DFT results

rhombohedral LiGaMn2O6 (space group R3), spin-polarized, FM / SCAN / magnetization M: 0.60 μB per atom
tetragonal Ag2MnSiS4 (space group I-42m), parallel spin alignment / vdW-DF2 / magnetization M: 0.62 μB per atom
Zr2Cr2AlC3 (space group P63/mmc) / r2SCAN / magnetization M: 0.49 μB per atom
trigonal LaIrSbO6 (space group P-31c) / PBEsol+SOC / magnetization M: 0.02 μB per atom
Cs2KVBr6 (space group Fm-3m), spins ferromagnetic / MS2 / magnetization M: 0.20 μB per atom
cubic Fe3Cd (space group Pm-3n) / PBEsol / magnetization M: 1.78 μB per atom
hexagonal LuCo5 (space group P6/mmm) / WC / magnetization M: 1.18 μB per atom
tetragonal YCu2O4 (space group I4_1/a), (001) biaxial strain, ε = +3% / r2SCAN / magnetization M: 0.14 μB per atom
paramontroseite vanadium dioxide (space group Pnma), +2% uniaxial deformation along [001], cell otherwise fixed / HSE06 / magnetization M: 0.33 μB per atom
infinite-layer CaCoO2 (space group P4/mmm), at 4 GPa / r2SCAN / magnetization M: 0.54 μB per atom
trigonal RhPt6Ag3 (space group P3m1) / r2SCAN / magnetization M: 0.22 μB per atom
orthorhombic FeNi2B (space group Pnma) / TM / magnetization M: 0.72 μB per atom
cubic chromium monocarbide (space group Fm-3m), (001) biaxial strain, ε = -2% / LDA (remark: doubtful) / magnetization M: 0.00 μB per atom
cubic manganese metal (space group Im-3m), at 10 GPa / PBEsol (remark: doubtful) / magnetization M: 0.54 μB per atom
rhombohedral VWS3Se (space group R3m) / vdW-DF2 / magnetization M: 0.15 μB per atom
monoclinic BaLaFeSnO6 (space group Pc) / r2SCAN (remark: not the ground state) / magnetization M: 0.50 μB per atom
Sr2ScRuO6 (space group C2/m) / HSE06 / magnetization M: 0.30 μB per atom
rhombohedral SmAuO2 (space group R-3m) / SCAN+rVV10 / magnetization M: 1.25 μB per atom
tetragonal CoRh6Au (space group P4/mmm) / HISS (remark: not the ground state) / magnetization M: 0.04 μB per atom
monoclinic FeMn2Ni (space group P2/m) / LDA (remark: doubtful) / magnetization M: 0.34 μB per atom
monoclinic V2OH2F2 (space group C2/c), [010], [001] shear strain component = +1.2% / optB88-vdW / magnetization M: 0.57 μB per atom
Rh3Ni5 (space group I-4m2) / PBEsol / magnetization M: 0.49 μB per atom
tetragonal Mn2Cu9Sb (space group P4/mmm), at 3 GPa / OFR2 / magnetization M: 0.70 μB per atom
CrMnO2F2 (space group Cmmm) / optB88-vdW+U / magnetization M: 1.17 μB per atom
orthorhombic EuAu (space group Cmcm), (001) biaxial strain, ε = +1.6% / EV93 / magnetization M: 3.69 μB per atom
orthorhombic triuranium octaoxide (space group Cmmm) / MS1 / magnetization M: 0.18 μB per atom
trigonal Tl2MnF6 (space group P-3m1) / LDA / magnetization M: 0.33 μB per atom
cubic ScIrCoSn (space group F-43m) / PBEsol / magnetization M: 0.26 μB per atom
cubic double perovskite barium ferromolybdate, (110) biaxial strain, ε = -1.6% / SOGGA / magnetization M: 0.40 μB per atom [experiment: unstrained Ba2FeMoO6 (Fm-3m): saturation moment per atom 0.39 μB (powder, 5 K, SQUID magnetometry at 5 T)]
CrMn2Co (space group Fm-3m), +1.6% biaxial strain in the (110) plane / PBEsol (remark: doubtful) / magnetization M: 1.21 μB per atom
monoclinic RuCo2Ni (space group Cm), at 8 GPa / optPBE-vdW / magnetization M: 0.58 μB per atom
cubic perovskite BaVO3, +3% uniaxial deformation along [111], cell otherwise fixed / LAK (remark: doubtful) / magnetization M: 0.20 μB per atom